DFT results

DFT (r2SCAN) run on ZnCdMg2Se2S2 (Cm, No. 8) finished: mean electronic relative permittivity = 4.882, long-wavelength refractive index (mean over directions) = 2.209
hybrid DFT (HSE06) run on ordered PbS0.5Se0.5 (C2/m, No. 12) finished: computed band gap = 0.9 eV [lab value: PbS0.5Se0.5 (alloy, Fm-3m): band gap = 0.33 eV (300 K)]